Calculated properties

Q: What does DFT (PBE) give for a neutral S vacancy (site 3 of 5) in a sheet of ordered Sc2Se0.5S2.5 (30-atom cell)?
A: The thickness excluding van der Waals radii is 6.433 Å, the mean radial shift ⟨Δr⟩ of the defect's first neighbours (negative if inward) is 0.089 Å and the largest atomic shift in the host crystal is 2.150 Å.

Q: What does r2SCAN meta-GGA give for chalcopyrite copper indium disulfide (1 1 0) (space group No. 122) (5.8 Å film)?
A: The ⟨d_NN⟩ is 2.286 Å, the film thickness (nucleus to nucleus) is 4.254 Å and the shortest interatomic distance d_min is 2.207 Å.

Task: estimate the DFT-LDA result for a sheet of PtSe2Te2Ti (remark: doubtful).
Answer: electron affinity (EA) 4.79 eV

Task: estimate the DFT (PBE) result for a neutral Y vacancy in M'-type yttrium orthotantalate (24-atom cell, from the pure elements).
Answer: formation enthalpy 14.30 eV

Task: estimate the SevenNet-l3i5 (machine-learned potential) result for a neutral Cl vacancy in AlCl3 (space group R-3c) (32-atom cell, Cl-rich).
Answer: formation enthalpy 1.93 eV

Task: estimate the WC result for a neutral Hf antisite on the Ta site (site 1 of 2) in C5Hf2NbTa2 (space group No. 8) (30-atom cell).
Answer: average DOS within approximately ±0.4 eV of the Fermi level 0.270 states/eV per atom

Task: estimate the DFT (PBE) result for NbO6Sr2Zr (space group No. 225).
Answer: average DOS within approximately ±0.4 eV of the Fermi level 0.208 states/eV per atom

Task: estimate the DFT (PBEsol) result for a Nb substitutional on Ti in HfN3TiZr (space group No. 156) (1 in 4).
Answer: average DOS within approximately ±0.4 eV of the Fermi level 0.333 states/eV per atom

Task: estimate the DFT (PBE) result for ordered Ge0.4Si0.6 (1 0 0) (space group No. 12) (11.4 Å film, hydrogen-capped).
Answer: γ (relative to bulk and molecular H2) 0.300 J m-2

Task: estimate the r²SCAN+rVV10 result for ScGa2Al3N6 (space group C2/m).
Answer: volume per atom 9.1 Å³ per atom

Task: estimate the DFT (PBEsol) result for PtTe (10-10) (space group No. 194) (18.3 Å film).
Answer: workfunction 4.70 eV

Task: estimate the DFT (PBE) result for fcc lanthanum metal (0 0 1) (20.4 Å film) (remark: doubtful: it includes the strain energy of another functional's geometry).
Answer: specific surface energy 0.75 J m-2

Task: estimate the PBE+rVV10L result for a sheet of SeTeW (space group No. 160) (1 layer) (remark: doubtful).
Answer: ionization potential 4.62 eV

Q: What does PBE+D3(BJ) give for an Al substitutional on Ge in Cd2GeO6Sn (space group No. 146) (1 in 4) (remark: doubtful: the moment doesn't fit the electron count, so bands are partly filled on this k-mesh)?
A: The calculated largest gap near E_F is 1.018 eV and the calculated occupied-unoccupied gap is 0.000 eV.

Q: What does optB88-vdW give for a P substitutional on S (site 1 of 4) in MoNbS8W2 (space group No. 187) (1 in 24) (remark: doubtful)?
A: The average DOS within approximately ±0.4 eV of the Fermi level is 0.265 states/eV per atom.

Task: estimate the DFT (PBE) result for Al3NiPt (11-20) (space group No. 156) (8.3 Å film).
Answer: ⟨d_NN⟩ 2.469 Å, film thickness (nucleus to nucleus) 6.309 Å and shortest interatomic distance d_min 2.410 Å

Task: estimate the DFT-LDA result for the (10-11) surface of Sn4As3 (space group R-3m) (3.6 Å film) (remark: doubtful).
Answer: average DOS within approximately ±0.2 eV of the Fermi level 0.366 states/eV per atom

Q: What does DFT-LDA give for C2MoSi (11-20) (space group No. 186) (7.8 Å film)?
A: The workfunction is 4.90 eV.

Q: What does vdW-DF-cx give for rock salt yttrium monobismuthide (1 1 0) (space group No. 225) (11.0 Å film)?
A: The calculated electronic band gap is 0.00 eV.
When bulk YBi (Fm-3m) is measured, the band gap is 0 eV (metallic, no gap).

Task: estimate the PBE+D3(BJ) result for a sheet of NbSe2 (space group P63/mmc) (3 layers).
Answer: cleaving energy 0.58 J m-2

Q: What does PBE+D4 give for the neutral Cl self-interstitial in demicheleite-(Cl) (bismuth thiochloride) (space group No. 62) (24-atom cell)?
A: The net spin magnetic moment per cell is 0.919 μB and the maximum site-projected spin moment is 0.289 μB.

Task: estimate the r2SCAN meta-GGA result for the (0 1 0) surface plane of hafnium(IV) silicate (HfSiO4) (space group No. 65) (13.0 Å film).
Answer: ionization potential 7.49 eV

Q: What does PBE+D3(BJ) give for a Fe substitutional on Mo (site 2 of 2) in Mo2NbS8Ti (space group No. 156) (1 in 6)?
A: The substitution energy is 2.82 eV.

Q: What does revPBE give for CuPt-ordered GaP0.5As0.5?
A: The volume per atom is 23.0 Å³ per atom.